When 4H-Ge (P63/mmc) is calculated with GW (G₀W₀@HSE06), the theoretical band gap is 0.79 eV. We ran SevenNet-l3i5 (machine-learned potential) on GaSnIO6 (P312) and found that its shear modulus (Hill average) is 36.38 GPa, its Young's modulus (Hill average) is 94.93 GPa, its elastic constant C11 is 177.5 GPa, its elastic constant C12 is 87.52 GPa, its elastic constant C13 is 45.86 GPa and its elastic constant C33 is 86.00 GPa. When orthorhombic strontium peroxide (Cmcm) (constrained to the CaO₂ lattice) is calculated with PBEsol, the mean distance to the nearest neighbour is 1.771 Å and the mean distance from the Sr site to its 8 nearest neighbours is 2.390 Å. When chalcopyrite copper aluminum ditelluride is calculated with HSE06, the theoretical smallest direct gap is 2.226 eV. When it is measured, the band gap is 2.06 eV. We ran mBEEF on tetragonal Ti-V-Au compound Ti₅VAu₂ (P4̄m2) and found that its volume is 15.8 Å³/atom. We ran HISS on rhombohedral Ba-Ga compound BaGa (R3̄m) (uniaxial [112̄0] strain of +1.5%) and found that its theoretical band gap is 0.00 eV. We ran PET-MAD-S 1.6 (machine-learned potential) on Pt2Ni2CuRu3 (Fmmm) (+2% biaxial strain in the (001) plane) and found that its volume is 13.2 Å³/atom. When tetragonal Ca-La-Sc compound Ca₂LaSc (P4mm) is calculated with LDA, the theoretical band gap is 0.00 eV.